Simulation summary

formula & symmetry & case & method & remark & maximum zone-center phonon frequency (no LO-TO splitting) [1/cm] & measured \\
\hline
CaMgSeS & Amm2 & uniaxial [010] strain of -3.6%, laterally clamped & MACE-MPA-0 (machine-learned potential) & without LO-TO splitting & 336 & - \\
PbBrI & R-3m & at 1 GPa & rVV10 & without LO-TO splitting & 138 & - \\
Heusler HfPd$_2$Sn & - & -0.8% biaxial strain parallel to (001) & HSE06 & without LO-TO splitting & 147 & - \\
AlSe & R-3m & - & PET-OMAD-S+D3(BJ) (machine-learned potential) & without LO-TO splitting & 456 & - \\
CuAgHgSnS$_4$ & I$\bar{4}$ & +1.5% biaxial strain parallel to (001) & PBEsol & without LO-TO splitting & 323 & - \\
RuCo$_2$Ni$_2$ & R$\bar{3}$m & +1.6% biaxial strain parallel to (0001) & PBEsol & without LO-TO splitting & 293 & - \\
ordered Sc$_{0.5}$In$_{0.5}$N & R3m & -1% biaxial strain parallel to (0001) & PBEsol & without LO-TO splitting & 593 & - \\
Ag$_2$GeTe$_2$S & Cmc2$_1$ & - & MACE-MPA-0 (machine-learned potential) & without LO-TO splitting & 266 & - \\
HfTaNbSi$_6$ & P2 & - & PBEsol & without LO-TO splitting & 397 & - \\
ZrTiSe$_2$Te$_2$ & P3m1 & - & rVV10 & without LO-TO splitting & 262 & - \\
SnSe & I4/mmm & at p = 2 GPa & optB88-vdW & without LO-TO splitting & 162 & - \\
Hf2ZnGa & P4/mmm & - & PET-MAD-S 1.6 (machine-learned potential) & without LO-TO splitting & 199 & - \\
Nb2Fe & P-3m1 & at 2.5 GPa & SevenNet-l3i5 (machine-learned potential) & doubtful: it relaxed to a cell whose proportions differ from the given one's by over 8%; without LO-TO splitting & 347 & - \\
RbIn$_2$TlSe$_4$ & P$\bar{6}$m2 & -1% biaxial strain parallel to (10$\bar{1}$0) & r2SCAN & without LO-TO splitting & 208 & - \\
c-BN & - & -1% biaxial strain parallel to (111) & r2SCAN & without LO-TO splitting & 1076 & unstrained BN (F-43m): highest zone-centre phonon = 1054 cm⁻¹ \\
CdBiS$_2$I & C2/m & in the MgBiS$_2$I lattice & PBEsol & without LO-TO splitting & 295 & - \\
ICl & Cmcm & - & PET-OMat-S+D3(BJ) (machine-learned potential) & doubtful: it relaxed to a cell whose proportions differ from the given one's by over 8%; without LO-TO splitting & 253 & - \\
NaIBr$_2$ & P6$_3$/mmc & - & PBEsol & without LO-TO splitting & 211 & - \\
MoFe$_3$Si$_2$ & P4/mmm & +1.6% [001] uniaxial strain & HSE06 & without LO-TO splitting & 465 & - \\
LiNa2CuO2 & I4/mmm & - & PBEsol & without LO-TO splitting & 786 & - \\
ZrAuGe2 & P4/mmm & - & LDA & without LO-TO splitting & 219 & - \\
CsTlGeCl$_5$Br & Imm2 & - & PBEsol & without LO-TO splitting & 297 & - \\
MoPt$_3$Al$_2$ & P4/mmm & in the MoRh$_3$Al$_2$ lattice & PBEsol & without LO-TO splitting & 380 & - \\
AlNbO$_4$ & F$\bar{4}$3m & - & PET-MAD-S 1.6 (machine-learned potential) & without LO-TO splitting & 1025 & - \\